Simulation summary

compound & space group & case & functional & calculated VBM–CBM gap [eV] & observed \\
\hline
Zn2Sc3AlO8 & R-3m & constrained to the Zn2Ga3AlO8 lattice & DFT (PBE) & 3.66 & - \\
GeSi2 & Imm2 & +0.8% (001) biaxial strain & DFT (PBE) & 0.41 & - \\
BYNO (Ba2YNbO6) & P4/mmm & P4/mmm ordering, 67% unlike pairs & HSE06@PBE & 4.13 & Ba2YNbO6 (Fm-3m): band gap 3.8 eV (powder, diffuse reflectance) \\
LaAlInN3 & P3m1 & - & PBE0@PBE & 2.32 & - \\